Calculated properties

r2SCAN+D3(BJ)-ATM gives Rb5LiSOTe (space group P4mm) a computed lowest direct band-gap energy E_dir of 1.726 eV.
DD-r2SCANH predicts that tetragonal K2Na2OSe (space group P4mm, no. 99) (+0.8% (100) biaxial strain) has a computed lowest direct band-gap energy E_dir of 4.065 eV.
LDA predicts that tetragonal ScInN2 (space group I41/amd, no. 141) has a computed lowest direct band-gap energy E_dir of 1.641 eV.
HSE06 predicts that monoclinic Li2Ga2Se3Te (space group C2, no. 5) has a computed lowest direct band-gap energy E_dir of 2.922 eV.
HSE06 gives cubic Rb3RhH6 (space group Fm-3m, no. 225) a computed lowest direct band-gap energy E_dir of 4.592 eV.
TPSS predicts that K3P (space group P63/mmc) (+2.4% biaxial strain in the (0001) plane) has a computed lowest direct band-gap energy E_dir of 0.331 eV.
HISS gives trigonal Ca2Al2Se5 (space group P-3m1, no. 164) (+1.5% (0001) biaxial strain, out-of-plane dimension fixed) a computed lowest direct band-gap energy E_dir of 2.045 eV.
Measurements on Cu2InGaTe4 (alloy, I-42d) find a band gap of 1.27 eV (film, optical absorption). r2SCAN0 gives tetragonal Cu2InGaTe4 (space group I-42m, no. 121) (+0.5% (001) biaxial strain) a computed lowest direct band-gap energy E_dir of 1.556 eV.
LDA gives Ga7AlTe8 (space group P3m1) (on the lattice of Ga7AlSe8) (remark: doubtful: the gap is so narrow that the bands may be crossed or inverted) a computed lowest direct band-gap energy E_dir of 2.027 eV.
HSE06 predicts that InAl6P7 (space group Imm2) has a computed lowest direct band-gap energy E_dir of 2.031 eV and a reciprocal of the direction-averaged inverse hole effective mass of 0.435 m_0.
HSE06 predicts that monoclinic SnSe2O6 (space group P21/c, no. 14) (-1.2% (100) biaxial strain) has a computed lowest direct band-gap energy E_dir of 5.291 eV, a strain energy per atom of 0.773 meV/atom and an average in-plane stress (tensile positive) of -0.648 GPa.
M08-HX predicts that orthorhombic magnesium sulfide (space group Pmmn, no. 59) (in the unit cell of MgSe) has a computed lowest direct band-gap energy E_dir of 5.523 eV.